Within r2SCAN meta-GGA, Ag2GaBSe4 (I-4) is found to have a theoretical least direct gap of 1.37 eV.
Within r2SCAN meta-GGA, AlGaAg2O4 (I-4) is found to have a theoretical least direct gap of 1.04 eV.
Ti3GeO7 (P21/m) was studied in r²SCAN+U, where its theoretical least direct gap equals 2.54 eV.
Al2Ag2SeS3 (C2) was studied in r2SCAN meta-GGA, where its theoretical least direct gap equals 2.32 eV.
Within r²SCAN+U, Mo4Gd4O11 (Pbam) is found to have a theoretical least direct gap of 1.78 eV.
AgScCr2O8·2H2O (P-1) was studied in r2SCAN meta-GGA, where its theoretical least direct gap equals 1.79 eV.
Within r²SCAN+rVV10, In3ZnAsSe4 (P1) is found to have a theoretical least direct gap of 1.25 eV.
Within r2SCAN meta-GGA, K2LiAlH6 (R-3m) is found to have a theoretical least direct gap of 3.58 eV.
IrLa3O7 (Cmcm) was studied in r2SCAN meta-GGA, where its theoretical least direct gap equals 0.26 eV and its theoretical band gap with spin-orbit coupling equals 0.35 eV.
Within r2SCAN meta-GGA, farringtonite Mg3P2O8 (P21/c) is found to have a theoretical least direct gap of 5.97 eV.
Within r2SCAN meta-GGA, SrGeF6 (R-3) is found to have a theoretical least direct gap of 7.45 eV.
Within r²SCAN+U, AgCrS2O8 (C2/m) is found to have a theoretical least direct gap of 2.65 eV.
Hg2CdTe2S (Cmc21) was studied in r²SCAN+rVV10, where its theoretical least direct gap equals 0.21 eV and its theoretical band gap with spin-orbit coupling equals 0.06 eV.
YInV2O8 (I-4m2) was studied in r2SCAN meta-GGA, where its theoretical least direct gap equals 3.07 eV.
Within r2SCAN meta-GGA, Sn2IF3 (Cmcm) is found to have a theoretical least direct gap of 2.99 eV and a theoretical band gap with spin-orbit coupling of 2.69 eV.
RhCaSr2O6 (P21/c) was studied in r2SCAN meta-GGA, where its theoretical least direct gap equals 0.63 eV.
K2MgC2O6 (R-3m) was studied in r2SCAN meta-GGA, where its theoretical least direct gap equals 4.90 eV.
In2CuAsTe2 (I-4m2) was studied in r²SCAN+rVV10, where its theoretical least direct gap equals 0.13 eV and its theoretical band gap with spin-orbit coupling equals 0.00 eV.
pyroxene MnCaGe2O6 was studied in r²SCAN+U, where its theoretical least direct gap equals 2.21 eV.
EuHCl (P4/nmm) was studied in r2SCAN meta-GGA, where its theoretical least direct gap equals 0.50 eV.
α-Ni2P2O7 was studied in r²SCAN+U, where its theoretical least direct gap equals 3.79 eV.
Within r2SCAN meta-GGA, MoCa3O6 (P21/c) is found to have a theoretical least direct gap of 3.01 eV.
Within r2SCAN meta-GGA, phenakite (Be2SiO4) is found to have a theoretical least direct gap of 6.74 eV. When it is measured, the band gap is 8.5 eV (single crystal, 300 K, estimate from VUV reflection and luminescence excitation spectra).
Within r2SCAN meta-GGA, CaFeOS (P63mc) is found to have a theoretical least direct gap of 0.85 eV.